Simulation summary

SrMg16Al12 (I-43m)
functional: r2SCAN meta-GGA
mean atomic volume: 20.2 Å³/atom

tetragonal Pt2CuS4 (I41/amd)
functional: HSE06 hybrid DFT
mean atomic volume: 17.7 Å³/atom

orthorhombic HgIBr (mercuric bromoiodide) (Cmc21)
functional: r²SCAN+rVV10
mean atomic volume: 35.7 Å³/atom

Ba2GeTe2Se2 (P21/m)
functional: r²SCAN+rVV10
mean atomic volume: 33.8 Å³/atom
observed: volume = 33.13 Å³/atom (diffraction)

monoclinic ZnCu2Ce2 (C2/m)
functional: r2SCAN meta-GGA
mean atomic volume: 20.8 Å³/atom

orthorhombic ZrGa2O5 (Cmcm)
functional: r2SCAN meta-GGA
mean atomic volume: 12.1 Å³/atom

tetragonal In7Ir2La (I4/mmm)
functional: r2SCAN meta-GGA
mean atomic volume: 23.5 Å³/atom

orthorhombic Sn8Ni3La4 (Pmm2)
functional: r²SCAN+rVV10
mean atomic volume: 24.5 Å³/atom

rhombohedral Zr4CN3 (R-3m)
functional: r²SCAN+rVV10
mean atomic volume: 12.3 Å³/atom

BaFeF4 (Cmc21)
functional: r²SCAN+U
mean atomic volume: 15.2 Å³/atom
observed: volume = 15.33 Å³/atom (diffraction)

monoclinic CaFeO5As (C2/c)
functional: r²SCAN+U
mean atomic volume: 12.2 Å³/atom

B2 cadmium monoxide
functional: r2SCAN meta-GGA
mean atomic volume: 12.1 Å³/atom
observed: CdO (Fm-3m): volume = 12.94 Å³/atom (diffraction)

lorandite (TlAsS2)
functional: r²SCAN+rVV10
mean atomic volume: 25.8 Å³/atom
observed: volume = 25.61 Å³/atom (diffraction)

huanzalaite (magnesium wolframate)
functional: r²SCAN+U
mean atomic volume: 10.9 Å³/atom
observed: volume = 11.00 Å³/atom (diffraction)

ZrTiN (Pmmn)
functional: r2SCAN meta-GGA
mean atomic volume: 14.4 Å³/atom

rhombohedral Sc3SiTe2 (R-3m)
functional: r2SCAN meta-GGA
mean atomic volume: 24.0 Å³/atom

tetragonal Ba3P2 (tribarium diphosphide) (I-42d)
functional: HSE06 hybrid DFT
mean atomic volume: 35.6 Å³/atom

pyrochlore yttrium dititanate (Fd-3m)
functional: GGA-PBEsol
mean atomic volume: 11.5 Å³/atom
observed: volume = 11.70 Å³/atom (293 K, diffraction)

Ag4Sn3Se8 (P4132)
functional: r²SCAN+rVV10
mean atomic volume: 23.4 Å³/atom

rhombohedral BiErO3 (R3c)
functional: r2SCAN meta-GGA
mean atomic volume: 15.5 Å³/atom

rhombohedral Ga4CdSb4Se (R3m)
functional: HSE06+D3
mean atomic volume: 27.7 Å³/atom

orthorhombic Sc3Te (Cmcm)
functional: GGA-PBEsol
mean atomic volume: 22.8 Å³/atom

tetragonal FePrGe3 (I4mm)
functional: r2SCAN meta-GGA
mean atomic volume: 18.9 Å³/atom

tetragonal V4Cs2O9 (I-42d)
functional: r2SCAN meta-GGA
mean atomic volume: 16.6 Å³/atom